Crystal & Symmetry & Case & measured & Theory & Remark & Result \\
\hline
GeInSSb & P3m1 & - & - & mBEEF & doubtful: it includes the strain energy of another functional's geometry & formation energy per atom -0.25 eV atom⁻¹ \\
Al$_{2}$Pd & P$\bar{6}$2m & - & - & GGA-PBEsol & - & lowest zone-center optical phonon frequency (negative if imaginary) 29.69 1/cm; phonon resistivity ρ$_{ph}$ perpendicular to c at room temperature 21.98 uOhm cm; c-axis resistivity due to electron-phonon scattering at room temperature 28.18 uOhm cm; electron-phonon coupling strength λ 0.634; electron mean free path λ (300 K) 7.849 nm \\
Ra2MgCaSe4 & P2/m & - & - & r2SCAN+D3(BJ) & without LO-TO splitting & ω$_{max}$(Γ) 218 1/cm \\
PtPbF6 & R-3 & - & - & GGA-PBEsol & - & average electron effective mass 1.10 mₑ \\
PtRh$_{2}$Sc & P4/mmm & - & - & GGA-PBEsol & - & V/N 14.8 Å3/atom \\
NaO$_{8}$SbW$_{2}$ & I$\bar{4}$ & - & - & r2SCAN meta-GGA & - & average electron effective mass 1.09 mₑ \\
AlAs$_{3}$B$_{3}$Sb & Pm & - & - & HSE06 hybrid DFT & doubtful & average electron effective mass 0.29 mₑ \\
BaCaZn & I4mm & - & - & GGA-PBEsol & - & ρ(300 K) 42.9 uOhm cm \\
Ag$_{2}$Br$_{3}$Cl$_{2}$Cs$_{3}$ & I4/mmm & -2% uniaxial strain along [110] & - & r2SCAN meta-GGA & - & unit-cell edge length a 5.120 angstrom; c-axis length 28.23 angstrom; mass density 4.152 g cm⁻³; mean distance to the closest neighbouring atom 3.032 angstrom; shortest Br–X distance (X in the first shell) 2.643 angstrom; maximum first-shell bond length around bromine 4.037 angstrom \\
MgN$_{2}$Si & Cm & - & MgN2Si (Pna21): smallest direct gap = 6.35 eV (film, optical transmittance) & HSE06 hybrid DFT & - & computed minimum direct band gap 3.817 eV \\
AlBaO$_{8}$P$_{2}$ & P$\bar{3}$m1 & - & - & MACE-MPA-0 (machine-learned potential) & - & V/N 14.2 Å3/atom \\
Hg5S2Se3 & R3m & - & - & GGA-PBEsol & - & incompressibility 54 GPa \\
CsK2OCl & P4/mbm & on the lattice of RbK2OCl & - & GGA-PBEsol & - & mean distance to the closest neighbouring atom 2.761 angstrom; average Cs-site bond length (2 nearest neighbors) 2.751 angstrom \\
BaO$_{8}$TiV$_{2}$ & P$\bar{3}$m1 & - & - & PET-OMAD-S (machine-learned potential) & - & G$_{VRH}$ 31.65 GPa; Young's modulus (Voigt–Reuss–Hill average) 82.97 GPa; c$_{11}$ 143.0 GPa; c$_{12}$ 73.03 GPa; c$_{13}$ 38.74 GPa; c$_{33}$ 96.31 GPa \\
BeCd$_{4}$S$_{4}$Se & R3m & - & - & GGA-PBEsol & - & formation energy per atom -0.62 eV atom⁻¹ \\
CaNRh & P4/mmm & - & - & optB88-vdW & - & lowest zone-center optical phonon frequency (negative if imaginary) 159.3 1/cm \\
ordered ZnSiP$_{0.5}$Sb$_{1.5}$ & C2 & - & - & HSE06 hybrid DFT & - & lowest zone-center optical phonon frequency (negative if imaginary) 66.26 1/cm \\
AlTe & R-3m & -0.75% biaxial strain in the (0001) plane & - & r2SCAN+D3(BJ) & - & strain energy 0.988 meV per atom; average in-plane stress (tensile positive) -0.682 GPa \\
GeNbTa & Fmmm & +1% uniaxial strain along [001] & - & r2SCAN meta-GGA & - & maximum first-shell bond length around tantalum 3.329 angstrom; mean transverse normal strain -0.295 % \\
ordered LiIn$_{0.5}$Ga$_{0.5}$Se$_{2}$ & I$\bar{4}$ & at 6 GPa & - & optB88-vdW & - & V/N 22.3 Å3/atom \\
CNbRuTi & P$\bar{6}$m2 & - & - & HSEsol & - & V/N 12.7 Å3/atom \\
BaMgAsBr & P4/nmm & +1% biaxial strain in the (110) plane & - & r2SCAN meta-GGA & - & static dielectric constant κ 17.9 \\
LuClI2 & P21/m & - & - & r2SCAN+D3(BJ) & - & mass density 5.609 g cm⁻³; mean distance to the closest neighbouring atom 2.863 angstrom; unit-cell edge length a 7.855 angstrom; cell parameter along the b axis 3.891 angstrom; c-axis length 9.644 angstrom; angle between the a and c axes of the conventional cell 111.2 deg \\
MgPZr$_{3}$ & Pm$\bar{3}$m & - & - & WC & - & mean density of states in a window of roughly ±0.2 eV centred on E$_{F}$ 0.662 states/eV per atom \\
AuF$_{6}$Ta & P4$_{2}$/mcm & - & - & HISS+SOC & - & computed band gap 4.06 eV \\
CaF$_{6}$Re & R$\bar{3}$ & +1% biaxial strain in the (11-20) plane & - & HSE06 hybrid DFT & - & magnetic moment per atom 0.38 μB per atom \\
B$_{4}$HfLu & Pmmm & - & - & GGA-PBEsol & - & mean density of states in a window of roughly ±0.2 eV centred on E$_{F}$ 0.190 states/eV per atom; G$_{VRH}$ 222.8 GPa; Young's modulus (Voigt–Reuss–Hill average) 502.7 GPa; VRH Poisson's ratio 0.128; longitudinal wave velocity of the polycrystalline aggregate 6.986 km s⁻¹; isotropic aggregate V$_{S}$ 4.563 km s⁻¹ \\
ordered Sr$_{0.75}$Ca$_{0.25}$RuP & I4mm & - & - & GGA-PBEsol & - & V/N 22.7 Å3/atom \\
Al$_{4}$PdY$_{2}$Zn & Amm2 & - & - & HSE06 hybrid DFT & doubtful: it includes the strain energy of another functional's geometry & formation energy per atom -0.70 eV atom⁻¹ \\
CoPdAg2In & P3m1 & +2.4% biaxial strain in the (0001) plane & - & HSE06 hybrid DFT & - & lowest zone-center optical phonon frequency (negative if imaginary) 78.69 1/cm \\
CaMgSe$_{2}$ & P4/mmm & -1.5% biaxial strain in the (100) plane & - & r2SCAN meta-GGA & - & strain energy 4.254 meV per atom; average in-plane stress (tensile positive) -1.922 GPa \\
InAt3 & C2/m & - & - & rVV10 & - & computed band gap 0.42 eV \\